Calculated properties

When a (101) slab of SrFe2As2 (Sr-122) (approximately 8 Å thick, with Bi on the outermost As sites) is calculated with DFT (LDA), the vacuum work function is 4.40 eV.
Experimentally, HfO2 (phase not stated) has a density of 10.2 g/cm³. We ran DFT-PBE on t-hafnia and found that its lattice parameter a is 3.605 Å, its c-axis length is 5.229 Å and its crystal density is 10.29 g/cm^3.
Experiment gives HfN (Fm-3m) a formation enthalpy of -373.6 kJ/mol (298 K, Kubaschewski thermochemical tables). When rock-salt hafnium nitride (Fm-3m, #225) is calculated with DFT (LDA) (remark: doubtful: it includes the strain energy of another functional's geometry), the heat of formation is -2.23 eV per atom.
When the (010) surface of MgCd2Te3 (Imm2) (13.7 Å film) is calculated with r2SCAN+rVV10, the ionization energy is 5.83 eV.
We ran DFT-PBEsol on cubic Ge5Si3 (P-43m, #215) and found that its volume per atom is 21.6 Å³/atom.
When hexagonal Ge3N8Si3 (P-6, #174) is calculated with DFT-PBE, the volume per atom is 11.6 Å³/atom.
We ran DFT-HSE06 on a (11-20)-oriented LiNbO3-type lithium tantalate surface (thickness t = 10.4 Å) and found that its electron affinity is 2.88 eV.
When FeTeS (P21/c) is calculated with DFT-PBE, the volume per atom is 17.3 Å³/atom.
We ran Stillinger-Weber (force field) on triclinic SSe3Te2Zn6 (P1, #1) and found that its bulk modulus is 82 GPa.
Experiment gives Fe3Pd (Pm-3m) a volume of 13.91 Å³/atom (diffraction). We ran EAM (force field) on L12 Fe3Pd and found that its volume per atom is 12.7 Å³/atom.
We ran DFT-PBE on orthorhombic K2MnTe2 (Ibam, #72) and found that its largest single-site spin moment (m_max) is 4.105 Bohr magnetons.
When a neutral Sn vacancy in Mg2SnGeO6 (R3) (40-atom cell) is calculated with DFT-PBEsol, the total magnetic moment per cell is 4 Bohr magnetons and the largest single-site spin moment (m_max) is 0.513 Bohr magnetons.
We ran DFT-PBEsol on Zr substituting for Th in ThOs2B2 (Fddd) (1 in 6) and found that its density of states within about 0.4 eV of the Fermi energy is 0.374 states/eV per atom.
We ran MEAM (force field) on the (11-20) surface of Li5Mg (P-6m2) (6.1 Å film) and found that its surface formation energy is 0.47 J/m^2.
We ran DFT-PBE on monoclinic CoFe2MnNi2Pt2 (C2/m, #12) and found that its crystal density is 11.86 g/cm^3, its average nearest-neighbor distance is 2.614 Å, its lattice parameter a is 9.037 Å, its cell length b is 5.321 Å, its c-axis length is 5.229 Å and its cell angle beta (conventional cell) is 125.2 deg.
We ran PET-OMat-S (machine-learned potential) on a (111)-oriented cubic Fe3Ge surface (Pm-3m, #221) (thickness t = 6.2 Å) and found that its surface formation energy is 1.61 J/m^2.
We ran DFT (LDA) on trigonal Ge2Sc2Te5 (P-3m1, #164) and found that its calculated maximum gap around the Fermi energy is 0.679 eV and its calculated highest occupied to lowest unoccupied eigenvalue gap is 0.679 eV.
When Mn at the Sc position (site 1 of 2) in rhombohedral O6PbSc2Sn (R3, #146) (1 out of 6) is calculated with DFT-PBEsol, the calculated maximum gap around the Fermi energy is 0.897 eV and the calculated highest occupied to lowest unoccupied eigenvalue gap is 0.000 eV.
When orthorhombic Al2AsGaLa2 (Imm2, #44) is calculated with MACE-MPA-0 (machine-learned potential), the bulk modulus is 69 GPa.
When dhcp aluminum is calculated with DFT-PBEsol, the density of states within about 0.4 eV of the Fermi energy is 0.386 states/eV per atom.
When a (110)-oriented tetragonal InN2Sc surface (P4/mmm, #123) (thickness t = 6.8 Å) is calculated with r2SCAN+rVV10, the surface formation energy is 1.35 J/m^2.
We ran DFT-PBEsol on Se at the Sb position (next to 1 Ge and 3 Sn) in rhombohedral GeSb2Sn (R3m, #160) (6.25% Se doping) and found that its density of states within about 0.4 eV of the Fermi energy is 0.345 states/eV per atom.
When GeSiO4 (Cmmm) is calculated with MACE-MPA-0+D3(BJ) (machine-learned potential), the volume per atom is 8.7 Å³/atom.
We ran PBE+D3 on a (100)-oriented orthorhombic MgO2Zn surface (Pmn21, #31) (thickness t = 6.6 Å) (remark: doubtful: it includes the strain energy of another functional's geometry) and found that its surface formation energy is 1.42 J/m^2.